Q: What does MACE-MPA-0 (machine-learned potential) give for TaIrCo2 (P4/mmm)?
A: The lowest zone-centre optic mode frequency (negative when imaginary) is 103.2 cm⁻¹.

Task: estimate the GGA-PBEsol result for fluorite-type CoSi₂ ((001) plane strained biaxially by -4.5%).
Answer: mass per unit volume 5.215 g/cm3, average nearest-neighbour interatomic distance 2.289 Å, shortest Co–neighbor distance in the first coordination shell 2.289 Å, d_max from Co to its first coordination shell 2.289 Å and strain perpendicular to the (001) plane 6.389 %
Experiment gives unstrained CoSi2 (cubic, Fm-3m) a density of 4.94 g/cm³ (theoretical density).

Q: What does r²SCAN give for In3As2Sb (P3m1)?
A: The cell parameter a is 4.426 Å, the c is 10.86 Å, the mass per unit volume is 5.552 g/cm3 and the average nearest-neighbour interatomic distance is 2.675 Å.

Task: estimate the GGA-PBE result for triclinic Fe₂SrP₄O₁₄ (P1̄, #2) (non-spin-polarized).
Answer: ΔE relative to the FM-initialized calculation 1084 meV per Fe atom

Q: What does r²SCAN give for rhombohedral Mn₃NiLi₂O₈ (R3̄m, #166) (+1% (0001) biaxial strain, out-of-plane dimension fixed) (remark: not the ground state; doubtful: it includes the strain energy of another functional's geometry)?
A: The elastic strain energy is 7.088 meV per atom.

Task: estimate the GGA-PBEsol result for Hf3NiSi4 (Pm) (+0.75% biaxial strain in the (010) plane).
Answer: average volume per atom 15.9 A^3/atom

Q: What does MACE-MPA-0 (machine-learned potential) give for L10 FeNi (P4/mmm, #123) (input structure: Cmmm, No. 65)?
A: The enthalpy of formation is -0.05 eV/atom.

Task: estimate the r²SCAN result for monoclinic Cd₄BeSe₂Te₃ (Cm, #8) (-2% axial strain in the [001] direction).
Answer: d_max from Cd to its first coordination shell 2.828 Å and average transverse strain 0.801 %

Task: estimate the EAM (force field) result for AgNiAl2 (R3m) (remark: doubtful: it relaxed to a cell whose proportions differ from the given one's by over 8%).
Answer: lowest zone-centre optic mode frequency (negative when imaginary) 73.43 cm⁻¹

Task: estimate the LDA result for orthorhombic Ni₂CoSi₆ (Cmcm, #63).
Answer: energy relative to the I4/mmm ordering -2.697 meV per atom

Task: estimate the Stillinger-Weber (force field) result for a 2D form of MoTe₂ (-0.8% in-plane uniaxial strain perpendicular to the shortest lattice vector).
Answer: lowest zone-centre optic mode frequency (negative when imaginary) 116.7 cm⁻¹

Q: What does LDA give for γ-Ge₃N₄ (Fd3̄m, #227)?
A: The enthalpy of formation is -0.31 eV/atom.
Experiment gives Ge3N4 (phase not stated) a formation enthalpy of -15.1 kcal/mol (298 K).

Task: estimate the GGA-PBEsol result for L12 MnZn3 (Pm-3m) (spins alternating (111) planes) (remark: doubtful: it includes the strain energy of another functional's geometry).
Answer: E − EFM (FM-initialized reference) 220.5 meV per Mn atom

Q: What does RPBE give for γ-Si₃N₄ (at a pressure of 6 GPa)?
A: The average volume per atom is 8.4 A^3/atom.
Experiment gives Si3N4 (P63/m) at ambient pressure a volume of 10.40 Å³/atom (295 K, diffraction).

Task: estimate the HSE06@PBE result for monoclinic Ge₂SiN₄ (Pm, #6) ([001]–[010] shear strain: +1.2%).
Answer: calculated minimum direct band gap 4.393 eV

Task: estimate the GGA-PBEsol result for fcc Co (FM ordering).
Answer: cell parameter a 3.463 Å, mass per unit volume 9.425 g/cm3 and average nearest-neighbour interatomic distance 2.449 Å
When Co (fcc, Fm-3m) is measured, the density is 8.8 g/cm³ (298 K). When Co (β, fcc, Fm-3m) is measured, a = 3.544 Å (298 K).

Q: What does LDA give for monoclinic SnCO₄ (C2, #5) (remark: doubtful)?
A: The hole effective mass mh* harmonically averaged over directions is 8.941 mₑ.

Q: What does GGA-PBE give for wittichenite (BiCu₃S₃) (-3.6% (100) biaxial strain, out-of-plane dimension fixed)?
A: The hole effective mass mh* harmonically averaged over directions is 0.722 mₑ, the elastic strain energy is 14.76 meV per atom and the average of the two in-plane principal stresses (tension taken as positive) is -3.387 GPa.

Q: What does GGA-PBE give for tetragonal Ta₄AsBr (P4mm, #99)?
A: The enthalpy of formation is -0.20 eV/atom.

Task: estimate the CHGNet 0.3.0+D3(BJ) (machine-learned potential) result for rhombohedral Cd₂AsCl (R3m, #160) (+2.4% (0001) biaxial strain, out-of-plane dimension fixed) (remark: doubtful: it relaxed to a cell whose proportions differ from the given one's by over 8%).
Answer: elastic strain energy 8.558 meV per atom and average of the two in-plane principal stresses (tension taken as positive) 1.930 GPa

Q: What does LDA give for monoclinic MnCd₂Te₃ (Cm, #8) (+3% [010] uniaxial strain, lateral dimensions fixed)?
A: The maximum site-projected spin moment is 4.593 μ_B.

Q: What does LDA give for trigonal In₃PAsSb (P3m1, #156) (remark: doubtful)?
A: The Voigt–Reuss–Hill shear modulus is 24.05 GPa, the E_VRH is 63.20 GPa, the elastic constant C11 is 90.53 GPa, the elastic constant C12 is 44.58 GPa, the elastic constant C13 is 33.19 GPa and the elastic constant C33 is 107.4 GPa.

Task: estimate the MACE-MPA-0 (machine-learned potential) result for Th2Pd (I4/mcm).
Answer: average volume per atom 26.5 A^3/atom
As measured, it has a volume of 26.48 Å³/atom (diffraction).

Task: estimate the PBE+D3(BJ) result for orthorhombic Zr₂N₂ClBr (Pmm2, #25) ((001) plane strained biaxially by +1.6%).
Answer: εs 19.6

Task: estimate the HSE06 result for trigonal CrAgCs₂Cl₆ (P3̄m1, #164) (+2% axial strain in the [112̄0] direction).
Answer: net spin moment 0.30 Bohr magnetons per atom

Task: estimate the PET-OMat-S (machine-learned potential) result for NiAs-type AlP (P63/mmc) (+1% biaxial strain in the (0001) plane).
Answer: elastic strain energy 2.103 meV per atom and average of the two in-plane principal stresses (tension taken as positive) 1.947 GPa

Task: estimate the PET-MAD-S 1.6 (machine-learned potential) result for fcc Pt.
Answer: bulk modulus B 215 GPa
As measured, it has a bulk modulus of 276 GPa (fcc, 298 K, annealed).

Q: What does BLYP+U give for trigonal TiCe₂O₆ (P3̄m1, #164) (remark: doubtful)?
A: The conduction-band effective mass is 4.41 mₑ.

Task: estimate the PBE0@PBE result for rhombohedral NbTaLi₂Se₆ (R3, #146).
Answer: calculated energy gap 1.65 eV

Task: estimate the r²SCAN result for monoclinic In₂Li₂SeS₃ (C2, #5).
Answer: mean distance d_avg of the 4 nearest atoms from the Li site 2.470 Å

Task: estimate the GGA-PBEsol result for 2H-AlAuO₂ ((0001) plane strained biaxially by -0.5%).
Answer: average volume per atom 11.1 A^3/atom

Q: What does HSE06@PBE give for Sr2AlNbO6 (P4/mmm) (+1.5% uniaxial strain along [100])?
A: The calculated minimum direct band gap is 3.026 eV.